Within DFT-r2SCAN, NaTl$_{2}$LuF$_{6}$ (C2/m, monoclinic) is found to have a volume of 16.7 Å³/atom.

Within r2SCAN+rVV10, UAsTe (P4/nmm) (remark: the magnetic order is undecided) is found to have a net moment of 0.84 μB/atom. Experiment gives UAsTe (I4/mmm) a saturation moment per atom of 0.43 μB (magnetization).

Cs$_{2}$TlBiBr$_{6}$ (Fm$\bar{3}$m, cubic) was studied in r2SCAN+rVV10, where its energy of formation equals -1.36 eV/atom.

RhPdGa (Pnma, orthorhombic) was studied in DFT-r2SCAN, where its density equals 10.93 g/cm³, its energy above competing phases equals 12 meV/atom, its cohesive energy equals 4.68 eV/atom and its states at Fermi level equals 0.54 per eV per atom.